DFT (r2SCAN) run on Ca2MgNP (P4/mmm, tetragonal) finished: density = 2.665 g/cm³, mean distance to the nearest neighbour = 2.405 Å, lattice constant a = 4.750 Å, lattice constant c = 4.127 Å, mean distance from the P site to its 12 nearest neighbours = 3.217 Å
DFT (PBEsol) run on Y2AgSn (P4/mmm, tetragonal) finished: volume = 24 Å³/atom
DFT (r2SCAN) run on PtMn (P4/mmm), +1.6% uniaxial strain along [001] finished: energy relative to the unstrained cell = 1.553 meV/atom, uniaxial stress, positive in tension = 2.221 GPa
PET-MAD-S 1.6 (machine-learned potential) run on Zr2MoAu (P4/mmm, tetragonal), +2.25% shear strain between [100] and [001] finished: lowest optical phonon at the zone centre (negative if imaginary) = 93.60 cm⁻¹
hybrid DFT (HSE06) run on eta-Ti3N2 (R-3m, rhombohedral) finished: density of states within about 0.2 eV of the Fermi level = 0.260 states/eV per atom
DFT (r2SCAN) run on L12 Pd3Sn (Pm-3m) finished: longitudinal speed of sound in a polycrystal = 4.706 km/s, transverse speed of sound in a polycrystal = 2.339 km/s, elastic Debye temperature = 309.6 K
DFT (PBEsol) run on K6Cu2IBr3 (C2, monoclinic) finished: shear modulus (Hill average) = 6.34 GPa, Young's modulus (Hill average) = 16.23 GPa, Poisson's ratio (Hill average) = 0.281, longitudinal speed of sound in a polycrystal = 2.765 km/s, transverse speed of sound in a polycrystal = 1.526 km/s
DFT (PBEsol) run on Sr2MgO2ClBr (I4mm, tetragonal) finished: formation energy = -2.6 eV/atom
DFT (r2SCAN) run on BeZn3Te4 (P-43m), +1.5% biaxial strain in the (111) plane, other dimensions held finished: energy relative to the unstrained cell = 4.724 meV/atom, mean in-plane stress, positive in tension = 1.800 GPa
DFT (r2SCAN) run on InAl4N5 (Imm2, orthorhombic) (remark: without LO-TO splitting) finished: highest zone-center phonon frequency = 789 cm-1
DFT (r2SCAN) run on AgInTe2 (I-42d) (remark: without LO-TO splitting) finished: highest zone-center phonon frequency = 164 cm-1; vs experiment: highest zone-centre phonon 168 cm⁻¹ (far-infrared reflectivity)
optB86b-vdW run on Pt5Ga (P-62m, hexagonal) finished: density of states within about 0.2 eV of the Fermi level = 1.061 states/eV per atom